Within mBJ, C substituting for N (next to 3 Ge and 1 Zn) in ZnGeN2 in R3m (1 in 14) is found to have a calculated max. energy gap near E_F of 0.631 eV and a calculated energy gap between occupied and unoccupied states of 0.000 eV. In the lab, undoped ZnGeN2 (orthorhombic, Pna21) shows a band gap of 3.3 eV (direct). A Ge substitutional on Al (Ge_{Al}) in Al4MgO8Zn in I-4m2, No. 119 (1 out of 8) was studied in GGA-PBEsol, where its calculated max. energy gap near E_F equals 2.978 eV and its calculated energy gap between occupied and unoccupied states equals 0.000 eV. InN3ScY in I4mm, No. 107 was studied in HSEsol, where its calculated max. energy gap near E_F equals 1.641 eV and its calculated energy gap between occupied and unoccupied states equals 1.641 eV. Within r²SCAN, the neutral Nb self-interstitial (Nb_{i}) in NbO4Sb in Pna2_1, No. 33 (48-atom simulation cell) is found to have a calculated max. energy gap near E_F of 0.790 eV and a calculated energy gap between occupied and unoccupied states of 0.602 eV. Measurements on undoped NbO4Sb (Pna21) find a band gap of 3.1 eV (powder, diffuse reflectance). Within HSE06@PBE, a neutral Al-on-Ga antisite (site 1 of 2) in InGaAlN3 in P3m1 (36-atom cell) is found to have a calculated max. energy gap near E_F of 1.942 eV and a calculated energy gap between occupied and unoccupied states of 1.942 eV. rutile magnesium difluoride in P4_2/mnm, No. 136 (biaxially strained by -2.4% in the (001) plane) was studied in GGA-PBEsol, where its calculated max. energy gap near E_F equals 7.076 eV and its calculated energy gap between occupied and unoccupied states equals 7.076 eV. Experiment gives unstrained MgF2 (P42/mnm) a band gap of 12.0 eV. Within HSE06+D3(BJ)-ATM, a neutral Al-on-Y antisite in YAlO3 in Imma (40-atom cell) is found to have a calculated max. energy gap near E_F of 5.995 eV and a calculated energy gap between occupied and unoccupied states of 5.995 eV. Within HSE, Al2Ga3N5 in I-4m2, No. 119 is found to have a calculated max. energy gap near E_F of 3.911 eV and a calculated energy gap between occupied and unoccupied states of 3.911 eV. Measurements on Al0.4Ga0.6N (alloy, wurtzite, P63mc) find a band gap of 4.22 eV (film, 295 K, optical transmission). A Cd substitutional on Na (Cd_{Na}) in NaLaO2 (sodium lanthanum oxide) in I4_1/amd, No. 141 (1 out of 8) was studied in GGA-PBEsol, where its calculated max. energy gap near E_F equals 1.720 eV and its calculated energy gap between occupied and unoccupied states equals 0.000 eV. A neutral vacant S site (Vac_{S}) (site 4 of 6) in MoS3SeW in P3m1, No. 156 (36-atom simulation cell) was studied in HSE06@PBE, where its calculated max. energy gap near E_F equals 0.629 eV and its calculated energy gap between occupied and unoccupied states equals 0.629 eV. WMoTe4 in P-6m2 was studied in HSEsol, where its calculated max. energy gap near E_F equals 1.180 eV and its calculated energy gap between occupied and unoccupied states equals 1.180 eV. A neutral vacant S site (Vac_{S}) (next to 4 Zn) in MgS3Zn2 in P3m1, No. 156 (24-atom simulation cell) was studied in PBEsol+D3(BJ), where its calculated max. energy gap near E_F equals 1.530 eV and its calculated energy gap between occupied and unoccupied states equals 1.530 eV. A neutral vacant Nb site (Vac_{Nb}) in Cl2NbS2 in C2/m, No. 12 (30-atom simulation cell) was studied in GGA-PBE, where its calculated max. energy gap near E_F equals 0.661 eV and its calculated energy gap between occupied and unoccupied states equals 0.000 eV. Experimentally, undoped Cl2NbS2 (C2/m) has a band gap of 1.89 eV (single crystal, 298 K, indirect, optical absorption). Within HSE06@PBE, a neutral S-on-Se antisite defect (S_{Se}) in In2SSe in P-3m1, No. 164 (-1.5% biaxial strain in the (0001) plane, 32-atom supercell) is found to have a calculated max. energy gap near E_F of 1.518 eV and a calculated energy gap between occupied and unoccupied states of 1.518 eV. Within HSE, CdO3Zn2 in P3m1, No. 156 is found to have a calculated max. energy gap near E_F of 1.509 eV and a calculated energy gap between occupied and unoccupied states of 1.509 eV. Within PW91, zinc-blende ZnS is found to have a calculated max. energy gap near E_F of 2.256 eV and a calculated energy gap between occupied and unoccupied states of 2.256 eV. Measurements on ZnS (F-43m) find a band gap of 3.6 eV (sphalerite). Within r2SCAN0+D4, a neutral Ga-on-Al antisite in Cu2AlGaSe4 in I-4 (40-atom cell) is found to have a calculated max. energy gap near E_F of 2.409 eV and a calculated energy gap between occupied and unoccupied states of 2.409 eV. In experiments on undoped CuAl0.5Ga0.5Se2 (alloy), the band gap is 2.21 eV (single crystal, 10 K, from A exciton series, wavelength-modulated reflectivity). Al2GaInN4 in P-42m, No. 111 was studied in HSE, where its calculated max. energy gap near E_F equals 3.131 eV and its calculated energy gap between occupied and unoccupied states equals 3.131 eV. rhombohedral bismuth iron oxide in R3c, No. 161 was studied in B3LYP, where its calculated max. energy gap near E_F equals 3.625 eV, its calculated energy gap between occupied and unoccupied states equals 3.625 eV and its maximum local spin moment equals 4.040 μ_B. Experiment gives it an ordered moment of 3.8 μB (for Fe, approximate). The neutral Te self-interstitial (Te_{i}) in B8 magnesium telluride (48-atom simulation cell) was studied in PBE+D3, where its calculated max. energy gap near E_F equals 1.163 eV and its calculated energy gap between occupied and unoccupied states equals 1.163 eV. Measurements on undoped MgTe (phase not stated) find a band gap of 3.6 eV. Within vdW-DF-C09, CuInO2 (copper indium oxide) in P6_3/mmc, No. 194 (biaxially strained by -3.6% in the (0001) plane) is found to have a calculated max. energy gap near E_F of 0.231 eV and a calculated energy gap between occupied and unoccupied states of 0.231 eV. Within GGA-PBE, BP (boron monophosphide) in I-4m2, No. 119 (biaxially strained by +1.6% in the (001) plane) is found to have a calculated max. energy gap near E_F of 0.943 eV and a calculated energy gap between occupied and unoccupied states of 0.943 eV. Measurements on unstrained BP (F-43m) find a band gap of 2.1 eV. A neutral vacant In site (Vac_{In}) (site 1 of 2) in AlIn2P3 in P3m1, No. 156 (24-atom simulation cell) was studied in GGA-PBE, where its calculated max. energy gap near E_F equals 1.023 eV and its calculated energy gap between occupied and unoccupied states equals 0.000 eV. A Si substitutional on Ga (Si_{Ga}) (site 3 of 3) in Ga3InP4 in R3m, No. 160 (biaxial ε_∥ = +3% in (0001) ({111} in cubic indices), 1/12 substitution) was studied in vdW-DF-C09, where its calculated max. energy gap near E_F equals 0.500 eV and its calculated energy gap between occupied and unoccupied states equals 0.000 eV.